Calculated properties

When Al3P2As (space group P3m1) (on the lattice of Ga3P2As) is calculated with GW (G₀W₀@PBE), the calculated E_gap is 1.94 eV. When ScF3 (space group Pm-3m) is calculated with PBEsol, the volume is 16.2 Å3/atom. Measurements on ScF3 (Pm-3m) find a volume of 16.15 Å³/atom (300 K, diffraction).